Crystal, Symmetry, System, Functional, Remark, Result, expt.
CaWO4, I41/a, -, r²SCAN, -, V/N 13.0 Å^3/atom, "volume 13.02 Å³/atom (298 K, diffraction)"
Si2O(BO3)2, P321, -, r²SCAN, -, V/N 15.4 Å^3/atom, -
MgInO(PO4), P-1, -, r2SCAN+rVV10, -, compression modulus 114 GPa, -
NaBeAlTe3, "Cc, no. 9", -, r2SCAN+rVV10, -, density ρ 4.15 g/cm^3; ΔE vs. competing phases 56 meV atom⁻¹; atomization energy per atom 3.35 eV/atom, -
h-BN, -, -, r2SCAN+D4, -, compression modulus 142 GPa, bulk modulus 36.7 GPa (h-BN)
Ba3(O2)4, Cmmm, -, r2SCAN+rVV10, -, density ρ 4.92 g/cm^3; ΔE vs. competing phases 49 meV atom⁻¹; atomization energy per atom 4.41 eV/atom, -
CaPb2Bi2, "R-3m, no. 166", interstitial H atom, r²SCAN, in a cell of 15 atoms, lattice volume expansion due to a single hydrogen interstitial 6.9 Å^3, -
La3Ge2Si, Pnma, -, r²SCAN, -, E_f -0.88 eV/atom, -